{"formula": "cubic sodium sulfide", "xc": "GW (G₀W₀@PBE)", "calculated direct band gap [eV]": 4.282}
{"formula": "rock-salt calcium oxide", "sg": "#225", "case": "uniaxial strain ε = -0.8% along [111]", "xc": "GW (G₀W₀@PBE)", "calculated direct band gap [eV]": 6.371, "expt.": "unstrained CaO (NaCl structure, Fm-3m): smallest direct gap = 6.88 eV (2 K, at X)"}
{"formula": "MgCdSe2", "sg": "R-3m", "xc": "GLLB-SC", "calculated direct band gap [eV]": 1.898}
{"formula": "3C-silicon carbide", "case": "uniaxial strain ε = -2% along [001]", "xc": "GW (G₀W₀@LDA)", "calculated direct band gap [eV]": 5.657, "expt.": "unstrained SiC (3C, F-43m): smallest direct gap = 6.0 eV (298 K)"}
{"formula": "GaAlN2", "sg": "P4/mmm", "case": "at 20 GPa", "xc": "GW (G₀W₀@PBEsol)", "calculated direct band gap [eV]": 4.369}
{"formula": "BN", "sg": "Fmm2", "case": "at 1 GPa", "xc": "rev-vdW-DF2", "calculated direct band gap [eV]": 4.482, "expt.": "BN (hexagonal (h-BN), P63/mmc): smallest direct gap = 6.45 eV (film, doped, 300 K, photocurrent excitation spectroscopy)"}
{"formula": "zinc-blende BP", "sg": "F-43m", "case": "+2.25% shear strain between [110] and [001]", "xc": "DFT-PBEsol", "calculated direct band gap [eV]": 3.081, "expt.": "BP (F-43m): smallest direct gap = 4.25 eV (film, photo- and electroreflectance)"}
{"formula": "cubic K₂S (potassium sulfide)", "sg": "#225", "xc": "GW (G₀W₀@PBE)", "calculated direct band gap [eV]": 4.416}
{"formula": "villiaumite (sodium fluoride)", "xc": "GW (G₀W₀@PBE)", "calculated direct band gap [eV]": 10.71, "expt.": "band gap = 11.5 eV"}
{"formula": "cubic Cs₂PbCl₆ (cesium hexachloroplumbate(IV))", "sg": "#225", "case": "under biaxial strain of -1.2% in the (001) plane", "xc": "hybrid DFT (HSE06)", "calculated direct band gap [eV]": 2.464}
{"formula": "tetragonal HfTiO₄ (hafnium titanate)", "sg": "#141", "case": "at the lattice parameters of HfSiO₄", "xc": "GLLB-SC", "calculated direct band gap [eV]": 6.618}
{"formula": "cuprite cuprous oxide", "case": "under biaxial strain of +0.5% in the (001) plane", "xc": "MS2", "calculated direct band gap [eV]": 0.693, "expt.": "unstrained Cu2O (Pn-3m): band gap = 2.0 eV (bulk)"}
{"formula": "rhombohedral MgO₂Zn", "sg": "#160", "case": "under biaxial strain of +1.5% in the (0001) plane, other dimensions fixed", "xc": "DFT-PBEsol", "calculated direct band gap [eV]": 1.569, "expt.": "MgO2Zn (alloy, P63mc): band gap = 4.5 eV (film)"}
{"formula": "sphalerite-type cadmium telluride", "xc": "DFT (r2SCAN)", "calculated direct band gap [eV]": 1.180, "expt.": "band gap = 1.44 eV"}
{"formula": "trigonal MgS₃Zn₂", "sg": "#156", "xc": "hybrid DFT (HSE06)", "calculated direct band gap [eV]": 3.601}
{"formula": "wurtzite ZnO", "sg": "P63mc", "case": "at 2 GPa", "xc": "PBE+D3(BJ)", "calculated direct band gap [eV]": 0.824, "expt.": "ZnO (wurtzite, P63mc) at ambient pressure: band gap = 3.37 eV (bulk)"}
{"formula": "antifluorite sodium selenide", "case": "at 3 GPa", "xc": "GW (G₀W₀@PBEsol)", "calculated direct band gap [eV]": 3.995}
{"formula": "rhombohedral C₂SiTi", "sg": "#160", "case": "under biaxial strain of +2% in the (0001) plane, other dimensions fixed", "xc": "PBE0", "calculated direct band gap [eV]": 2.959}
{"formula": "cubic boron arsenide", "xc": "PBE0", "calculated direct band gap [eV]": 4.868, "expt.": "smallest direct gap = 4.12 eV (zinc blende, 300 K, spectroscopic ellipsometry)"}
{"formula": "trigonal Al₂As₃B", "sg": "#156", "case": "+1.2% shear deformation between [11̄00] and [0001]", "xc": "DFT-PBEsol", "calculated direct band gap [eV]": 0.375}
{"formula": "hexagonal KSbZn", "sg": "#187", "xc": "DFT-PBEsol", "calculated direct band gap [eV]": 0.617}
{"formula": "tetragonal AlN₂Sc", "sg": "#115", "case": "under biaxial strain of -1.6% in the (001) plane", "xc": "GW (G₀W₀@PBE)", "remark": "doubtful: the pseudopotential, basis or grid may have caused an error", "calculated direct band gap [eV]": 4.257}
{"formula": "zinc-blende ZnSe", "sg": "#216", "case": "uniaxial strain ε = -0.8% along [001]", "xc": "HSE06@PBE", "calculated direct band gap [eV]": 2.372, "expt.": "unstrained ZnSe (F-43m): band gap = 2.6 eV (300 K)"}
{"formula": "2H-tin disulfide", "case": "under biaxial strain of -2% in the (0001) plane", "xc": "hybrid DFT (HSE06)", "calculated direct band gap [eV]": 2.689, "expt.": "unstrained SnS2 (CdI2 type (C6), P-3m1): smallest direct gap = 2.88 eV (direct transition, optical absorption)"}
{"formula": "B1 barium sulfide", "xc": "GW (G₀W₀@PBE)", "calculated direct band gap [eV]": 3.621, "expt.": "smallest direct gap = 3.94 eV (NaCl structure, 2 K, at X)"}
{"formula": "rock-salt lead telluride", "sg": "#225", "case": "under biaxial strain of +2.25% in the (001) plane, other dimensions fixed", "xc": "PBE0", "calculated direct band gap [eV]": 1.682, "expt.": "unstrained PbTe (rocksalt, Fm-3m): smallest direct gap = 0.32 eV (300 K)"}
{"formula": "wurtzite GeSi", "sg": "#186", "case": "under biaxial strain of -2.4% in the (0001) plane", "xc": "GW (G₀W₀@PBE)", "calculated direct band gap [eV]": 1.544}
{"formula": "In2AlNP2", "sg": "Imm2", "xc": "DFT-PBEsol", "remark": "doubtful: the gap is so narrow that the bands may be crossed or inverted", "calculated direct band gap [eV]": 0.040}
{"formula": "zinc-blende ZnS", "sg": "#216", "case": "at 12 GPa", "xc": "AM05", "calculated direct band gap [eV]": 2.690, "expt.": "ZnS (cubic, F-43m) at ambient pressure: band gap = 3.8 eV (single crystal)"}
{"formula": "dolomite-type C₂CdMgO₆", "sg": "#148", "xc": "DFT-PBEsol", "calculated direct band gap [eV]": 4.546}
{"formula": "rock-salt barium oxide", "sg": "#225", "case": "at 6 GPa", "xc": "GW (G₀W₀@PBEsol)", "calculated direct band gap [eV]": 2.935, "expt.": "BaO (NaCl type, Fm-3m) at ambient pressure: smallest direct gap = 3.98 eV (single crystal, 2 K, direct gap at X point)"}
{"formula": "trigonal InN₃Sc₂", "sg": "#164", "xc": "DFT (LDA)", "calculated direct band gap [eV]": 2.014}